First-principles data

Q: What does GGA-PBEsol give for hexagonal LiCdSn (P6_3/mmc)?
A: The a is 4.825 angstrom and the cell length c is 6.491 angstrom.

Task: estimate the MACE-MPA-0 (machine-learned potential) result for tetragonal BaSr3Sn4O12 (P-42m).
Answer: highest zone-center phonon frequency of the computed cell 708.1 cm⁻¹

Q: What does HSE give for beta-GaSe (P63/mmc)?
A: The calculated band gap is 1.71 eV.
Measurements on it find a band gap of 2.0 eV.

Task: estimate the MACE-MPA-0 (machine-learned potential) result for trigonal MgCdZn2O4 (P3m1).
Answer: bulk modulus K 106 GPa

Q: What does PET-MAD-S 1.6 (machine-learned potential) give for orthorhombic SnSi2CGe2 (Imm2)?
A: The ΔEf is 0.34 eV/atom.

Task: estimate the LAK result for bismuth replacing hafnium (4-fold site) in tetragonal Hf2SnSiO8 (I-4m2) (1 in every 4 substituted).
Answer: calculated width of the largest electronic gap close to EF 2.279 eV and calculated energy separation between the highest filled and lowest empty states 0.000 eV

Task: estimate the WC result for a (110)-oriented film of PtFe (approx. thickness 8 Å, Mn instead of the outermost Fe).
Answer: electronic DOS in a window of about ±0.2 eV centered on the Fermi energy 0.824 states/eV per atom, near-EF spin polarization -30.68 % and highest spin moment of any atom 4.091 μB

Q: What does PW91 give for carbon replacing nitrogen (site 4 of 8) in monoclinic GeSi2N4 (Pm) (x_C = 6.25%)?
A: The net spin magnetisation per cell is 1 μB and the highest spin moment of any atom is 0.230 μB.

Q: What does GGA-PBEsol give for the (0001) surface of beta-Sn3N4 (P63/m) (8.7 Å film)?
A: The work function φ is 5.78 eV.

Q: What does PBEsol+D3(BJ) give for the (0001) α-Al2O3 surface (R-3c) (film 4.4 angstroms in thickness)?
A: The IP is 5.74 eV.

Task: estimate the GGA-PBEsol result for the (100) surface of HfGeO4 (Cmmm) (9.7 Å film).
Answer: IP 7.70 eV

Task: estimate the GGA-PBEsol result for rhombohedral Ga4PAs3 (R3m).
Answer: a 3.963 angstrom and cell length c 38.82 angstrom